Computed values

monoclinic Hg2SSe4TeZn4 (space group Cm) was studied in mBJ, where its theoretical lowest direct band-gap energy E_dir equals 0.909 eV.
Within HSE06 hybrid DFT, orthorhombic Ba2O5RbTa (space group Immm) ((010) plane strained biaxially by -0.8%) is found to have a theoretical lowest direct band-gap energy E_dir of 4.900 eV.
Within DFT (PBEsol), stannite Ag2CdS4Sn (at the lattice parameters of Ag2ZnSnS4) is found to have a theoretical lowest direct band-gap energy E_dir of 0.198 eV.
orthorhombic AgCu2PS4 (space group Pmn21) ((001) plane strained biaxially by -1.6%) was studied in B3PW91, where its theoretical lowest direct band-gap energy E_dir equals 3.017 eV.
Within DFT (PBEsol), Cu3Al3SiSe8 (space group P-4) is found to have a theoretical lowest direct band-gap energy E_dir of 1.304 eV.
CaZrN2 (space group R-3m) (+1% biaxial strain in the (0001) plane) was studied in TASK, where its theoretical lowest direct band-gap energy E_dir equals 2.010 eV.
Within r2SCANh, tetragonal Bi2KMg2Na (space group P4mm) is found to have a theoretical lowest direct band-gap energy E_dir of 1.106 eV.
tetragonal Cd2MgS2Se (space group I-4m2) ((001) plane strained biaxially by +2.4%) was studied in HSE06 hybrid DFT, where its theoretical lowest direct band-gap energy E_dir equals 2.416 eV.
Within HSE06 hybrid DFT, CaF2 (space group P-62m) is found to have a theoretical lowest direct band-gap energy E_dir of 9.367 eV. Experimentally, CaF2 (Fm-3m) has a smallest direct gap of 12.1 eV (far-UV reflectance).
Within B3PW91, Hg3AsClI2 (space group Pm) is found to have a theoretical lowest direct band-gap energy E_dir of 1.301 eV.
Within HSE06 hybrid DFT, Sr2Mn2OS2F2 (space group I4/mmm) is found to have a theoretical lowest direct band-gap energy E_dir of 3.236 eV and a largest atomic spin magnetic moment of 4.219 μ_B.
alpha-CdSO4 (space group Pmn21) was studied in HSE06 hybrid DFT, where its theoretical lowest direct band-gap energy E_dir equals 5.573 eV.